Calculated properties

crystal; symmetry; system; method; magnetic moment [μB per atom]; measured
MnNi2Pd2Cu3; P4mm; -; PBEsol+SOC; 0.48; -
Mo2FeB2; P4/mbm; biaxially strained by +2.4% in the (110) plane; r2SCAN+rVV10; 0.49; -
Mn8Co10NiPd; I4/mmm; biaxially strained by +1.2% in the (001) plane; DFT (PBEsol); 1.72; -
MnFe2Si; P4/mmm; -; optPBE-vdW; 1.49; MnFe2Si (Fm-3m): saturation moment per atom = 0.4625 μB (2 K, spontaneous magnetization)
MnRhCoSi; F-43m; biaxially strained by -2% in the (001) plane; DFT (LDA); 1.21; -
Ba2FeCoO6; Fm-3m; -; DFT (PBEsol); 0.63; -
RbMnSb; P4/nmm; -; hybrid DFT (HSE06); 0.00; -
CaRh2O6; P-31m; -; DFT (PBEsol); 0.22; -